Computed values

formula & symmetry & functional & remark & single-crystal elastic constant C33 [GPa] & single-crystal elastic constant C44 [GPa] & single-crystal elastic constant C66 [GPa] & experiment \\
\hline
magnesite (MgCO3) & R-3c & MS2 & - & 157 & 58.1 & 97.2 & C33 156 GPa (magnesite), C44 54.8 GPa (ultrasonic), C66 93 GPa (Brillouin scattering) \\
ZnSO4·7H2O & P212121 & r²SCANh & - & 36.0 & 11.7 & 19.1 & - \\
orthorhombic indium vanadium oxide (InVO$_4$) & Cmcm, no. 63 & optB86b-vdW & - & 141 & 44.0 & 33.8 & - \\
hexagonal chromium gallium carbide (Cr$_2$GaC) & P6$_3$/mmc, no. 194 & optB88-vdW & - & 304 & 121 & 111 & - \\
scheelite-type PbWO4 & I41/a & revTPSS & - & 91.8 & 23.2 & 39.0 & - \\
cubic CdF$_2$ & - & HSE06 hybrid DFT & - & 182 & 19.6 & 19.6 & C44 21.7 GPa (fluorite, single crystal, 300 K, ultrasonic) \\
rhombohedral LaAlO$_3$ & R$\bar{3}$c, no. 167 & r2SCAN meta-GGA & - & 409 & 123 & 110 & C33 411 GPa (Brillouin scattering and ultrasound), C44 121 GPa (Brillouin scattering and ultrasound), C66 93 GPa (Brillouin scattering and ultrasound) \\
hexagonal intermetallic Mn$_3$Sn & P6$_3$/mmc, no. 194 & vdW-DF3-opt2 & - & 249 & 33.6 & 66.8 & C33 165.3 GPa (hexagonal kagome, antiferromagnetic, single crystal, 300 K, resonant ultrasound spectroscopy), C44 52 GPa (hexagonal kagome, antiferromagnetic, single crystal, 300 K, resonant ultrasound spectroscopy), C66 50.8 GPa (hexagonal kagome, antiferromagnetic, single crystal, 300 K, resonant ultrasound spectroscopy) \\
periclase (MgO) & - & optB86b-vdW & - & 291 & 146 & 146 & C44 155.7 GPa (rocksalt, quoted experiment) \\
euclase (BeAlSiO$_4$(OH)) & - & HSE06+D3 & - & 334 & 111 & 84.2 & - \\
rhombohedral BiFeO3 & R3c & r2SCAN meta-GGA & - & 154 & 34.9 & 52.2 & C44 40 GPa (by acoustic pump-probe spectroscopy, on a single crystal) \\
orthorhombic Mo$_2$BC & Cmcm, no. 63 & r2SCAN meta-GGA & - & 587 & 178 & 183 & - \\
monoclinic LiCrGe$_2$O$_6$ & P2$_1$/c, no. 14 & r2SCAN meta-GGA & - & 178 & 63.9 & 73.2 & - \\
cubic europium boride (EuB$_6$) & Pm$\bar{3}$m, no. 221 & PBE0 & - & 446 & 75.0 & 75.0 & C44 60 GPa (single crystal, 200 K, ultrasonic) \\
γ'-MoC & P6$_3$/mmc, no. 194 & HSE06 hybrid DFT & - & 531 & 138 & 207 & - \\
Au & Fm-3m & r²SCAN+rVV10 & - & 184 & 31.6 & 31.6 & C44 42.4 GPa (cubic, 298 K) \\
chalcopyrite-type ZnSiP$_2$ & - & HSE06 hybrid DFT & - & 144 & 74.7 & 71.8 & - \\
tetragonal CsPb$_2$Br$_5$ & - & HSE06+D3 & - & 20.1 & 11.6 & 18.8 & - \\
α-Ti & P6$_3$/mmc, no. 194 & revPBE+D3 & - & 214 & 45.9 & 53.0 & C33 180.7 GPa (α, hexagonal close-packed, single crystal, 298 K, adiabatic), C44 46.7 GPa (single crystal, 300 K), C66 35 GPa (hcp) \\
Bi4Si3O12 & I-43d & DFT (PBE) & - & 121 & 47.0 & 47.0 & - \\
alpha-BiB$_3$O$_6$ & C2, no. 5 & DFT (PBE) & it relaxed far from the starting structure & 117 & 7.2 & 63.9 & - \\
RhAs3 & Im-3 & HSEsol & - & 278 & 87.4 & 87.4 & - \\
α-Li$_2$O & - & r²SCAN+D3 & - & 228 & 69.9 & 69.9 & C44 59 GPa (300 K, inelastic neutron scattering) \\
LiI & Fm-3m & r2SCAN meta-GGA & - & 34.5 & 14.2 & 14.2 & C44 14.07 GPa (NaCl structure, single crystal, 298 K, adiabatic, ultrasonic) \\
orthorhombic barium manganese fluoride (BaMnF$_4$) & Cmc2$_1$, no. 36 & r²SCAN+rVV10 & - & 66.6 & 20.9 & 24.8 & - \\
cubanite (CuFe2S3) & Pnma & vdW-DF2 & - & 90.6 & 24.0 & 16.9 & - \\
tetragonal YNi$_2$B$_2$C & I4/mmm, no. 139 & r2SCAN meta-GGA & - & 283 & 67.4 & 138 & C33 261 GPa (300 K, ultrasound), C44 64.4 GPa (single crystal, 300 K, resonant ultrasound spectroscopy), C66 142 GPa (300 K, ultrasound) \\
AlB2-type CrB2 & P6/mmm & vdW-DF3-opt2 & - & 447 & 156 & 238 & C33 343.3 GPa (single crystal, 300 K, rectangular parallelepiped resonance), C44 143.1 GPa (single crystal, 300 K, rectangular parallelepiped resonance), C66 233.2 GPa (single crystal, 300 K, rectangular parallelepiped resonance) \\
tetragonal LuNi$_2$B$_2$C & I4/mmm, no. 139 & HSE06 hybrid DFT & - & 283 & 65.1 & 135 & C33 306.8 GPa (77 K, ultrasonic phase method), C44 59.7 GPa (77 K, ultrasonic phase method), C66 157.1 GPa (77 K, ultrasonic phase method) \\
NbSe3 & P21/m & HSE06+D3 & - & 128 & 42.2 & 31.5 & - \\
orthorhombic PbFeO(BO$_3$) & Pnma, no. 62 & r²SCAN0 & - & 122 & 76.9 & 55.3 & - \\
rock-salt CsH & Fm-3m & BEEF-vdW & - & 19.9 & 5.5 & 5.5 & - \\